Formula	Symmetry	Case	Functional	Remark	Result	experimental value
Mn	Fm-3m	-	r²SCAN+rVV10	doubtful	density of states within about 0.2 eV of the Fermi level 1.319 states/eV per atom; mean Fermi velocity 4.286 10⁵ m/s; shear modulus (Hill average) 138.8 GPa; Young's modulus (Hill average) 363.1 GPa; elastic constant C11 428.4 GPa; elastic constant C12 257.7 GPa	Mn (I-43m): shear modulus 79.43 GPa, Young's modulus 197.7 GPa (polycrystal, 298 K)
anatase TiO2	I41/amd	+3% biaxial strain in the (100) plane	GW (G0W0 from PBEsol)	-	calculated band gap 3.8 eV	unstrained TiO2 (anatase, I41/amd): band gap 3.2 eV (bulk)
ordered Si0.5Ge0.3Sn0.2	R3m	+1.5% biaxial strain in the (0001) plane	PBE	-	strain normal to the (0001) plane -0.556 %	-
delafossite AuAlO2	R-3m	-	r2SCAN	-	formation energy -2.1 eV/atom	-
InBNSb	P3m1	+2.4% biaxial strain in the (0001) plane	r2SCAN	-	strain normal to the (0001) plane -0.669 %	-
Sr3NAs	Pnma	-	PET-OMat-S (machine-learned potential)	-	formation energy -0.9 eV/atom	-
In2NTe	R-3m	-	PBE	-	density of states within about 0.2 eV of the Fermi level 0.388 states/eV per atom; mean Fermi velocity 7.005 10⁵ m/s	-
tetragonal WO3	P4/nmm	+1.6% biaxial strain in the (001) plane	r2SCAN	-	volume 14 Å³/atom	unstrained WO3 (P4/nmm): volume 13.83 Å³/atom (diffraction)
SnSiSSe3	-	two-dimensional (2D) nanosheet, +2.4% biaxial strain in its plane	r2SCAN	doubtful	electron affinity 5.7 eV	-
BeSO4	I-4	-	PET-OMAD-S (machine-learned potential)	-	volume 12 Å³/atom	volume 11.59 Å³/atom (diffraction)
Sc2Zr3Al3	Amm2	-	PBE	-	formation energy -0.2 eV/atom	-
BaPbTi2O6	I4mm	+2% biaxial strain in the (110) plane, other dimensions held	PBE	-	calculated smallest direct gap 2.147 eV	-
Ba2Sb	I4/mmm	-	PBEsol	-	density of states within about 0.2 eV of the Fermi level 0.696 states/eV per atom; shear modulus (Hill average) 15.82 GPa; Young's modulus (Hill average) 39.33 GPa; elastic constant C11 42.68 GPa; elastic constant C12 9.05 GPa; elastic constant C13 16.49 GPa	-
WMo2ReS8	P3m1	-	PBE+D3(BJ)	-	formation energy -0.8 eV/atom	-
NbPbS2	P63/mmc	-	r2SCAN	-	shear modulus (Hill average) 28.50 GPa; Young's modulus (Hill average) 76.11 GPa; elastic constant C11 157.9 GPa; elastic constant C12 51.06 GPa; elastic constant C13 22.06 GPa; elastic constant C33 187.9 GPa	-
fluorite-type NiSi2	-	+2.4% uniaxial strain along [001], other dimensions held	MACE-MPA-0 (machine-learned potential)	-	energy relative to the unstrained cell 4.984 meV/atom; uniaxial stress, positive in tension 4.808 GPa	-